Computed values

Task: estimate the vdW-DF2 result for ErPO4 (#141) (remark: 4f levels left out).
Answer: calculated band gap 5.62 eV

Q: What does DD-RSH-CAM with spin-orbit coupling give for IrS2 (#62) (on the r2SCAN structure)?
A: The calculated band gap is 0.96 eV.
Experimentally, it has an optical gap of 0.9 eV (300 K, direct).

Q: What does r2SCANh give for triphylite (LiFePO4)?
A: The calculated band gap is 3.02 eV.

Task: estimate the HSE06 result for LaCuOSe (#129) (on the r2SCAN structure).
Answer: calculated band gap 2.72 eV
When it is measured, the band gap is 2.8 eV (ZrCuSiAs type).

Task: estimate the optB86b-vdW result for InN.
Answer: calculated band gap 0.00 eV
Experimentally, it has a band gap of 0.7 eV (approximate).

Q: What does r2SCAN0 give for B1 PbSe?
A: The calculated band gap is 1.52 eV.
When it is measured, the band gap is 0.26 eV (NaCl type, at L).

Task: estimate the r2SCAN+rVV10 result for AsI3 (R-3).
Answer: calculated band gap 2.33 eV
Experimentally, it has a band gap of 2.54 eV (single crystal, linear extrapolation to 0 K).

Task: estimate the HLE17 result for Li2EuGeS4 (#121) (on the r2SCAN structure).
Answer: calculated band gap 2.58 eV
In the lab, it shows a band gap of 2.54 eV (tetragonal).

Q: What does PBE0 give for Cs2CuNbSe4 (#70)?
A: The calculated band gap is 3.32 eV.

Task: estimate the an optimally tuned hybrid with spin-orbit coupling result for YAG (Y3Al5O12) (Ia-3d) (on the r2SCAN structure).
Answer: calculated band gap 7.61 eV
When Y3Al5O12 (Ia-3d) is measured, the optical gap is 6.9 eV (295 K, host exciton peak).

Q: What does HISS give for KSi2P3 (C2/c) (on the r2SCAN structure)?
A: The calculated band gap is 2.00 eV.

Task: estimate the HSEsol result for scheelite LiGdF4.
Answer: calculated band gap 10.02 eV